Simulation summary

At the PET-OMAD-S (machine-learned potential) level, ScAsSe [Pnma] shows a formation energy of -1.29 eV per atom.
At the DFT (LDA) level, neutral indium on the arsenic site in InGa2N2As [P3m1] (24-atom supercell, referenced to the pure elements) shows a formation energy of 1.28 eV.
According to rMS-RPBEl, neutral arsenic on the gallium site (site 1 of 2) in In3Ga2AlAs6 [Pm] (24-atom supercell, referenced to the pure elements) (remark: doubtful: it includes the strain energy of another functional's geometry) has a formation energy of 1.78 eV.
According to DFT (LDA), Bi substituting for S in GeS2 [P42/nmc] (1 in 16) (remark: doubtful: it includes the strain energy of another functional's geometry) has a substitution energy of 1.41 eV.
According to DFT-r2SCAN, TiRh2Sn [Immm] has a bulk modulus of 202 GPa.
At the r2SCAN+rVV10 level, TcF2Cl2 [Cmmm] shows a lattice constant a of 6.789 Å, a lattice constant b of 7.232 Å and a lattice constant c of 3.558 Å.
According to r2SCAN+SOC, zirconium substituting for tantalum (next to 4 Mo and 10 Ta) in Ta5Mo2 [R-3m] (with 2.5% zirconium) has a density of states within about 0.4 eV of the Fermi level of 0.906 states/eV per atom.
According to MACE-MPA-0 (machine-learned potential), the neutral oxygen vacancy (next to 1 Ge and 2 Pd) in a sheet of Pd2GeO6 (27-atom supercell, referenced to the pure elements) has a formation energy of 1.95 eV.
According to PET-OMat-S (machine-learned potential), tellurium substituting for sulfur in LiYbS2 [R-3m] (1 out of 14) has a substitution energy of 1.56 eV.
At the DFT (LDA) level, SrAg2TeS [Cmcm] shows an electron effective mass of 0.10 electron masses.
At the DFT-PBEsol level, a neutral Ni-on-Si antisite in Sc3NiGa3Si2 [P31m] (27-atom cell) shows a density of states within about 0.4 eV of the Fermi level of 0.407 states/eV per atom.
At the HISS level, an atomically thin sheet of Hf3Ti2S4Se6 shows a calculated widest gap near the Fermi level of 1.248 eV and a calculated gap between filled and empty levels of 1.248 eV.
According to DFT-HSE06, a (10-10)-oriented surface of Ti2TaCu6 [P6/mmm] (12.6 Å thick layer) has a work function of 4.51 eV.
According to DFT-HSE06, Ga7CoN8 [Fmmm] (close dopant pair) (remark: doubtful: it includes the strain energy of another functional's geometry) has an interaction energy of the pair (negative for attraction) of -0.054 eV.
According to HSE06+D3(BJ), Ga4TeSe3 [Pmn21] has a calculated widest gap near the Fermi level of 1.090 eV and a calculated gap between filled and empty levels of 1.090 eV.
According to DFT (LDA), a (100)-oriented surface of Co4Ni5 [I4/mmm] (14.7 Å thick layer) has a density of states within about 0.2 eV of the Fermi level of 1.205 states/eV per atom, a spin polarisation near the Fermi level of -69.47 % and a largest spin moment on one atom of 1.865 μB.
At the DFT-PBEsol level, phosphorus substituting for nitrogen in CuBC4N4 [P-43m] (1 out of 16) shows a calculated widest gap near the Fermi level of 2.757 eV and a calculated gap between filled and empty levels of 2.757 eV.
According to DFT-PBEsol, MoRu2Al [P4/mmm] has a density of states within about 0.2 eV of the Fermi level of 0.572 states/eV per atom, a mean Fermi velocity of 4.979 10⁵ m/s, a shear modulus (Hill average) of 130.1 GPa, a Young's modulus (Hill average) of 335.1 GPa, an elastic constant C11 of 404.8 GPa and an elastic constant C12 of 164.9 GPa.
At the MS1 level, a (100)-oriented surface of Al2MoO6 [P42/mnm] (4.5 Å thick layer) shows an ionization energy of 7.61 eV.
At the DFT-HSE06 level, arsenic substituting for oxygen in TiO2-II (1 out of 32) shows a calculated widest gap near the Fermi level of 1.697 eV, a calculated gap between filled and empty levels of 1.198 eV, a net spin moment of the cell of 1 μB and a largest spin moment on one atom of 0.560 μB. As measured, TiO2 (Pbcn) has a band gap of 3.18 eV (powder, nanostructure, valence-loss EELS and UV-VIS diffuse reflectance).
According to AM05, a (010)-oriented surface of AuZn5 [P21/m] (8.0 Å thick layer) (remark: doubtful: it includes the strain energy of another functional's geometry) has a surface energy of 1.52 J/m².
According to DFT-r2SCAN, a neutral silicon self-interstitial in SnSi3 [P3m1] (48 atoms per supercell) has a largest shift of a host atom of 2.034 Å.
At the r2SCAN+D4 level, the neutral indium vacancy in Ca3InO [Pm-3m] (35 atoms per supercell) shows a density of states within about 0.4 eV of the Fermi level of 0.426 states/eV per atom.
At the DFT-r2SCAN level, Sn2GeSi [P21/m] shows a formation energy of 0.08 eV per atom.
According to DFT-HSE06, Mo substituting for Nb (site 2 of 2) in BiNbO4 [P-1] (1 in 4) (remark: doubtful: it includes the strain energy of another functional's geometry) has a substitution energy of 3.98 eV.
At the DFT-r2SCAN level, a (110)-oriented surface of LaLu2AlO6 [Pmn21] (9.3 Å thick layer) shows a surface energy of 0.76 J/m².
At the DFT (LDA) level, a (10-10)-oriented surface of UHg2 [P6/mmm] (8.8 Å thick layer) shows a surface energy of 1.30 J/m².
At the r2SCAN+rVV10 level, niobium substituting for titanium in TiVFeCo [F-43m] (1 out of 8) (remark: doubtful) shows a substitution energy of 0.73 eV.
At the DFT-r2SCAN level, nitrogen substituting for sulfur in famatinite Cu3SbS4 [I-42m] (with 25% nitrogen) shows a lattice constant a of 5.147 Å, a lattice constant c of 10.39 Å, a mean distance from the doped site to its 4 nearest neighbours of 1.966 Å and a change in volume per atom of -11.14 %.
According to vdW-DF-C09, a (11-20)-oriented surface of La2PAs [R-3m] (8.5 Å thick layer) (remark: doubtful: it includes the strain energy of another functional's geometry) has a surface energy of 1.39 J/m².
According to r2SCAN+rVV10, hydrogen substituting for oxygen (1-fold site) in tetragonal PbTiO3 (1 out of 18) has a substitution energy of 4.73 eV.
According to DFT-r2SCAN, a (11-20)-oriented surface of Rh3Cu [P-6m2] (8.0 Å thick layer) has a density of states within about 0.2 eV of the Fermi level of 1.342 states/eV per atom.